Simulation summary

At the rev-vdW-DF2 level, a substitutional niobium impurity at the molybdenum site (next to 6 Se) in MoSeTe in P-6m2 (on 1 of 8 sublattice sites) shows a substitution energy of -0.89 eV. According to LAK, a two-dimensional structure of stannic oxide (SnO2) has an electron affinity of 5.26 eV. According to PBEsol+D3(BJ), a two-dimensional structure of ordered Sn0.5Ge0.5Se2 in C2/m (layer count 1) has a theoretical band gap of 0.21 eV. At the DFT (PBEsol) level, the (11-20) surface of CoAg in P-6m2 (5.3 Å film) shows a density of states within about 0.2 eV of the Fermi level of 1.052 states/eV per atom, a spin polarisation near the Fermi level of -71.12 % and a largest spin moment on one atom of 1.827 μB. At the DFT (r2SCAN) level, the (11-20) surface of SrMg2N2 in P-3m1 (7.3 Å film) shows an ionization energy of 3.43 eV. At the DFT (r2SCAN) level, the (100) GaB2N3 surface in Imm2 (8.2 Å slab) shows a mean distance to the nearest neighbour of 1.587 Å, a distance between the film's outermost nuclei of 6.962 Å and a shortest distance between two atoms of 1.458 Å. At the PET-OMAD-S (machine-learned potential) level, the (100) surface of PdPt in P4/nmm (6.9 Å film) shows a surface energy of 2.00 J/m2. At the DFT (PBEsol) level, the (10-10) ordered Sc0.5In0.5N surface in R-3m (3.8 Å slab) shows an ionization energy of 4.43 eV. According to MACE-MPA-0+D3(BJ) (machine-learned potential), a neutral O vacancy (next to 1 Hf and 2 Sn) in HfSnO4 in Cmmm (under +3% of biaxial strain in the (001) plane ({001} on the underlying tetragonal axes), 24-atom cell, from the pure elements) has a defect formation energy of 4.63 eV. At the DFT (PBEsol) level, the (010) InGaAlAs3 surface in Imm2 (10.4 Å slab) shows a theoretical band gap of 0.74 eV. At the SevenNet-0 (machine-learned potential) level, Ge2Bi2Se2Te3 in Cm shows an energy of formation of -0.21 eV/atom. When FeSe2 (Pnnm) is measured, the formation enthalpy is -108.7 kJ/mol (powder, 298.15 K, assessed thermochemical data). According to PET-OMat-S (machine-learned potential), pyrite-type iron diselenide has an energy of formation of -0.33 eV/atom.